When Ag2 In2 Mg1 Sr1 in P-3m1 is calculated with SG4, the volume is 24.1 Å³ per atom.
When As4 S7 in P-1 is calculated with rVV10, the lowest optical phonon at the zone centre (negative if imaginary) is -88.32 cm⁻¹.
We ran r²SCAN on Hf4 Ni1 in I4/m (external pressure of 6 GPa) and found that its lattice constant a is 7.651 Å, its lattice constant c is 3.185 Å, its density is 13.77 g/cm³, its mean distance to the nearest neighbour is 2.725 Å and its mean distance from the Ni site to its 8 nearest neighbours is 2.725 Å.
When Ca4 Cd1 S6 Sr1 in C2/m is calculated with HISS+SOC, the calculated band gap is 4.19 eV.
We ran PBEsol on Co5IrNi2Si4 in I-42m and found that its calculated band gap is 0.00 eV.
We ran r²SCAN on Cu1 Hf1 Sn1 in P6$_3$mc (uniaxial strain ∥ [1-100]: -1%) (remark: without LO-TO splitting) and found that its highest zone-center phonon frequency is 213 cm⁻¹.
When ordered SrAuAs$_{0.75}$P$_{0.25}$ in Imm2 (-1.5% biaxial strain parallel to (001), zero out-of-plane strain) is calculated with r²SCAN, the lowest optical phonon at the zone centre (negative if imaginary) is 26.33 cm⁻¹.
We ran HSE06 on Mg2 N3 Nb1 in C2/c and found that its calculated band gap is 2.37 eV.
We ran LDA on Ga3 La1 Zn1 in I-4m2 and found that its volume is 18.7 Å³ per atom.
We ran HSE06 on Ge1 Pd1 Pt1 in F-43m and found that its density of states within about 0.2 eV of the Fermi level is 0.386 states/eV per atom and its mean Fermi velocity is 7.631 10⁵ m/s.
We ran r²SCAN on C2 Na2 Pd1 in P-3m1 (uniaxial strain ∥ [0001]: -2.4%) and found that its energy relative to the unstrained cell is 12.42 meV/atom and its uniaxial stress, positive in tension is -9.699 GPa.
We ran LDA on Hf1 N1 Zr2 in C2 and found that its volume is 17.1 Å³ per atom.
We ran MACE-MPA-0 (machine-learned potential) on Hf3 S8 Sn1 in P2 and found that its shear modulus (Hill average) is 31.98 GPa, its Young's modulus (Hill average) is 83.15 GPa, its Poisson's ratio (Hill average) is 0.300, its longitudinal speed of sound in a polycrystal is 4.420 km/s, its transverse speed of sound in a polycrystal is 2.362 km/s and its elastic Debye temperature is 280.4 K.
When ordered Mg$_{0.2}$Zn$_{0.8}$Se in I-4 is calculated with r²SCAN0, the calculated band gap is 3.64 eV.
Measurements on SrO (Fm-3m) find a volume of 17.18 Å³/atom (diffraction). We ran SCAN+rVV10 on B1 SrO and found that its volume is 17.1 Å³ per atom.
Experimentally, unstrained TiSi2 (face-centred orthorhombic, Fddd) has a band gap of 0 eV (a metal, no gap). When C54-TiSi$_2$ (+2.4% [100] uniaxial strain, lateral dimensions fixed) is calculated with HSE06, the calculated band gap is 0.00 eV.
We ran r²SCAN on ordered YPd$_2$Sn$_{0.5}$Si$_{1.5}$ in Amm2 (remark: without LO-TO splitting) and found that its highest zone-center phonon frequency is 412 cm⁻¹.
We ran r²SCAN+D3(BJ) on Be1 Ca3 O4 in I-42m and found that its formation energy is -2.89 eV per atom.
When ordered Rb$_{0.5}$K$_{0.5}$HI$_2$ in I222 is calculated with optB88-vdW (remark: without LO-TO splitting), the highest zone-center phonon frequency is 712 cm⁻¹.
When Ba2ZrSnO6 in Fm-3m is calculated with LDA, the highest zone-centre vibration of the computed cell is 790.1 cm⁻¹.
When Cd1 H5 K1 Na2 in Immm is calculated with PET-OMat-S (machine-learned potential) (remark: without LO-TO splitting), the highest zone-center phonon frequency is 1263 cm⁻¹.
When Zr3TiSe2Te6 in P2/m is calculated with r²SCAN, the density of states within about 0.4 eV of the Fermi level is 0.296 states/eV per atom.
We ran LDA on Ag1 Al1 in Cmcm and found that its density of states within about 0.2 eV of the Fermi level is 0.245 states/eV per atom.
We ran HSE06 on Ba3 O9 Sc4 in R3 (cell parameters taken from Ba$_3$Lu$_4$O$_9$) and found that its calculated band gap is 4.74 eV.